First-principles data

AgLiB₂C₂ (space group Imm2)
functional: PET-OMAD-S (machine-learned potential)
lowest ω_opt(Γ) (< 0 if imaginary): -115.7 cm⁻¹

Co₄HfSc (space group F-43m)
functional: DFT (PBEsol)
average volume per atom: 12.9 Å3/atom

SiGe (space group R-3m), -1.5% isotropic strain within the (11-20) plane
functional: DFT (PBE)
average volume per atom: 21.6 Å3/atom

wurtzite AlSb (space group P6₃mc), -4.5% biaxial strain parallel to (0001), zero out-of-plane strain
functional: PET-OMAD-S (machine-learned potential)
total energy per atom referenced to zero strain: 49.88 meV per atom
mean in-plane stress σ_∥ (positive = tensile): -6.773 GPa

PbHfBa₂O₆ (space group P4/mmm), +1% isotropic strain within the (001) plane
functional: DFT (PBE)
remark: doubtful: the gap is so narrow that the bands may be inverted
hole effective mass (harmonic mean over directions): 1.591 m_0

GaAuBr₄ (space group C2/m), in the AuInBr₄ lattice
functional: HSEsol
theoretical E_g: 1.37 eV

cubic LaAlO3 (space group Pm-3m), -1.5% uniaxial strain along [110]
functional: DFT (PBE)
total energy per atom referenced to zero strain: 2.765 meV per atom
longitudinal stress in uniaxial tension (+) or compression (−): -5.145 GPa

Al₅Rh (space group Amm2)
functional: PW91
theoretical E_g: 0.00 eV

Hf₅SiN₈ (space group I-4), P = 8 GPa
functional: DFT (PBE)
a-axis lattice constant: 7.274 Å
cell parameter along the c axis: 6.532 Å
crystallographic density D_x: 9.923 g/cm3
nearest-neighbor distance averaged over all atoms: 1.932 Å
shortest N–neighbor distance in the first coordination shell: 1.791 Å
maximum first-shell bond length around nitrogen: 2.136 Å

V₂Pb₃MgO₉ (space group Cm)
functional: PBE+U
average volume per atom: 15.5 Å3/atom

Ge5S4Se (space group I4/mmm)
functional: PET-OMat-S (machine-learned potential)
remark: without LO-TO splitting
highest phonon wavenumber at q = 0 (without LO–TO splitting): 232 cm⁻¹

Ge₂Sc₂S₂Te₃ (space group Cm)
functional: PET-OMat-S (machine-learned potential)
ΔH_f: -0.79 eV atom⁻¹

ZrSi₃O₈ (space group P3m1)
functional: r2SCAN meta-GGA
remark: doubtful: it includes the strain energy of another functional's geometry
ΔH_f: -3.08 eV atom⁻¹

CdZn₂O₃ (space group Cmc2₁), +2% isotropic strain within the (001) plane
functional: PBE+D3
theoretical lowest direct band-gap energy E_dir: 0.298 eV

SnTiSe₄ (space group I-4m2)
functional: r2SCAN meta-GGA
remark: doubtful: it includes the strain energy of another functional's geometry
ΔH_f: -0.62 eV atom⁻¹

MnPbSr₂O₆ (space group P-3m1)
functional: mBJ
remark: not the ground state
magnetic moment per atom: 0.30 μB/atom

θ-TaN (space group P-6m2)
functional: DFT (PBEsol)
crystallographic density D_x: 15.19 g/cm3
nearest-neighbor distance averaged over all atoms: 2.218 Å
a-axis lattice constant: 2.926 Å
cell parameter along the c axis: 2.873 Å
average Ta-site bond length (6 nearest neighbors): 2.218 Å
experiment: a = 2.934, c = 2.883 Å (powder XRD refinement); TaN (phase not stated): density = 14.1 g/cm³ (X-ray density)

SnSiGe (space group Cm), +1.6% isotropic strain within the (100) plane
functional: DFT (PBE)
total energy per atom referenced to zero strain: 5.251 meV per atom
mean in-plane stress σ_∥ (positive = tensile): 1.948 GPa

TiGe (space group F-43m)
functional: MS2
remark: without LO-TO splitting
highest phonon wavenumber at q = 0 (without LO–TO splitting): 283 cm⁻¹

Nb₂O₅ (space group P2₁/m), uniaxially strained by -2.4% along [100]
functional: PBE+D3(BJ)
a-axis lattice constant: 6.526 Å
cell parameter along the b axis: 3.822 Å
cell parameter along the c axis: 7.113 Å
crystallographic density D_x: 4.976 g/cm3
nearest-neighbor distance averaged over all atoms: 1.843 Å
shortest O–neighbor distance in the first coordination shell: 1.716 Å
experiment: unstrained Nb2O5 (phase not stated): density = 4.47 g/cm³ (given as specific gravity)

Ge3SiS8 (space group R-3m)
functional: PET-OMAD-S (machine-learned potential)
average volume per atom: 18.3 Å3/atom

Sn₂Si₄C₅Ge (space group Pm), uniaxially strained by +2.4% along [100]
functional: MS2
average DOS within approximately ±0.4 eV of the Fermi level: 0.092 states/eV per atom
total energy per atom referenced to zero strain: 4.718 meV per atom
longitudinal stress in uniaxial tension (+) or compression (−): 4.899 GPa

SrGeS₃ (space group R3m), in the SrSnS₃ lattice
functional: DFT (PBE)
theoretical lowest direct band-gap energy E_dir: 0.447 eV

BiTaO4 (space group I41/amd)
functional: DFT-LDA
remark: doubtful: it includes the strain energy of another functional's geometry
total-energy difference E − E_Cmmm: 38.24 meV per atom